DFT results

| Compound | Space group | System | observed | Method | Remark | Result |
|---|---|---|---|---|---|---|
| MgCdSi2As4 | I-4 | holes | - | HSE06 with spin–orbit coupling | - | highest power factor over relaxation time (with a coefficient of at least 100 microvolt per K, 300 K) 11 ×10¹⁰ W/(m K² s) |
| monoclinic lithium triniobate | Cm | for T = 300 K | - | DFT-r2SCAN | - | cubic forces at classical thermal displacements percent of harmonic 15; four phonon percent of heat carrying phonons scattering 13; tunnelling percent of conductivity 19 |
| GaPSe2S2 | P1 | at 300 K | - | r2SCAN+rVV10 | - | median free path (heat carriers) 58 nm; median speed (heat carriers) 2.3 km/s; median lifetime (heat carriers) 24 ps |
| hexagonal Ti5CuSb3 | P6_3/mcm | - | - | DFT-r2SCAN | - | vibrational free energy (50 K) 34 meV/atom; vibrational free energy (100 K) 31 meV/atom; vibrational free energy (200 K) 14 meV/atom; vibrational free energy (298 K) -13 meV/atom; vibrational free energy (600 K) -139 meV/atom; vibrational free energy (1000 K) -364 meV/atom |
| SrSnS2 | P21/c | - | - | HSE06 with spin–orbit coupling | - | undoped conductivity over relaxation time (best conducting, 900 K) 0.00014 ×10¹⁸ per Ω m s; undoped conductivity over relaxation time (second, 900 K) 6.3e-05 ×10¹⁸ per Ω m s; undoped conductivity over relaxation time (third, 900 K) 6e-05 ×10¹⁸ per Ω m s |
| monoclinic Ba2Ni(PO4)2 | P2_1/c | - | - | r2SCAN+U | - | energy above hull 19 meV/atom; density 4.59 g/cm³ |
| tetragonal HfGa2 | I4_1/amd | electron transport | - | r2SCAN with spin–orbit coupling | The undoped crystal's own electrons and holes change the coefficient by 10 μV/K or more up to 10²¹ per cm³ at 300 K, up to 10²¹ at 600 K and up to 10²¹ at 900 K, and the second set's often at heavier doping and lower temperature too. Those values, of which some even have their sign reversed, hang on the overlap, and on giving electrons and holes the same relaxation time. HSE06 gives these bands no gap | Seebeck coefficient at 900 K (doping 1e+18 per cm³) 12 μV/K; Seebeck coefficient at 900 K (doping 1e+19 per cm³) 12 μV/K; Seebeck coefficient at 900 K (doping 1e+20 per cm³) 13 μV/K; Seebeck coefficient at 900 K (doping 1e+21 per cm³) 15 μV/K |
| hexagonal indium monosulfide | P6_3/mmc | for T = 600 K | - | r2SCAN+rVV10 | - | frequency below which heat is carried (50%) 47 cm-1; frequency below which heat is carried (90%) 89 cm-1 |
| BaLaAgTe2S | Cmcm | - | - | r2SCAN+rVV10 | - | vibrational free energy (50 K) 19 meV/atom; vibrational free energy (100 K) 12 meV/atom; vibrational free energy (200 K) -16 meV/atom; vibrational free energy (298 K) -56 meV/atom; vibrational free energy (600 K) -224 meV/atom; vibrational free energy (1000 K) -505 meV/atom |
| stannite copper zinc germanium selenide | - | - | - | DFT-r2SCAN | - | mean on site force constant (Cu) 70 N/m; mean on site force constant (Zn) 87 N/m; mean on site force constant (Ge) 182 N/m; mean on site force constant (Se) 138 N/m |
| MgCdS2 | P-4m2 | - | - | DFT-r2SCAN | - | isochoric specific heat at 298 K 0.448 J/(g K) |
| hexagonal chromium dinitride | P-6m2 | - | - | DFT-r2SCAN | signs depend on the cell's orientation | electrons' part of the Pockels coefficient (r22) 0.47 pm/V |
| trigonal strontium borophosphate | P3_121 | electron transport | - | HSE06 with spin–orbit coupling | - | Seebeck coefficient at 600 K (doping 1e+18 per cm³) -491 μV/K; Seebeck coefficient at 600 K (doping 1e+19 per cm³) -295 μV/K; Seebeck coefficient at 600 K (doping 1e+20 per cm³) -122 μV/K |
| Li2CoSiO4 | Pna21 | at 600 K | - | r2SCAN+U | - | lattice thermal conductivity (a) 4.5 W/(m K); lattice thermal conductivity (b) 5.0 W/(m K); lattice thermal conductivity (c) 5.9 W/(m K) |
| monoclinic EuPS3 | P2_1/c | - | - | DFT-r2SCAN | - | rms displacement along one axis at 0 K (Eu) 0.041 Å; rms displacement along one axis at 0 K (P) 0.047 Å; rms displacement along one axis at 0 K (S) 0.056 Å |
| CuAu-ordered Ga0.5Al0.5N | P-4m2 | - | Ga0.5Al0.5N (alloy, P63mc): electronic permittivity = 4.4 (film, in the basal plane, infrared ellipsometry) | DFT-r2SCAN | - | strongest Raman line 583 cm-1; strongest Raman line percent of area 44; strongest Raman line efficiency 47 ×10⁻⁹ per cm per sr; total Raman efficiency 100 ×10⁻⁹ per cm per sr; mean electronic permittivity 4.80 |